How well do first-principles methods describe filled skutterudite LaFe4P12?

### Band gap
| source | value | notes |
|---|---|---|
| DFT-PBE | 0.00 eV | calculated |
| optB86b-vdW | 0.00 eV | calculated |
| DFT-r2SCAN | 0.00 eV | calculated |
| vdW-DF2 | 0.00 eV | calculated |
| DFT (LDA) | 0.00 eV | calculated |
| WC | 0.00 eV | calculated |
| PW91 | 0.00 eV | calculated |
| TPSS | 0.00 eV | calculated |
| RPBE | 0.00 eV | calculated |
| MS2 | 0.00 eV | calculated |
| DFT-PBEsol | 0.00 eV | calculated |
| rev-vdW-DF2 | 0.00 eV | calculated |
| measured | 0 eV | a metal, no gap |

### Bulk modulus
| source | value | notes |
|---|---|---|
| DFT-r2SCAN | 164 GPa | calculated |
| measured | 150 GPa | powder, high-pressure synchrotron XRD |

### Volume
| source | value | notes |
|---|---|---|
| MS2 | 13.87 Å³/atom | calculated |
| MACE-MPA-0 (machine-learned potential) | 14.09 Å³/atom | calculated |
| DFT-r2SCAN | 13.98 Å³/atom | calculated |
| PET-OMat-S (machine-learned potential) | 14.06 Å³/atom | calculated |
| DFT-PBEsol | 13.64 Å³/atom | calculated |
| PET-OMAD-S (machine-learned potential) | 13.7 Å³/atom | calculated |
| DFT (LDA) | 13.49 Å³/atom | calculated |
| DFT-PBE | 14.1 Å³/atom | calculated |
| measured | 14.13 Å³/atom | diffraction |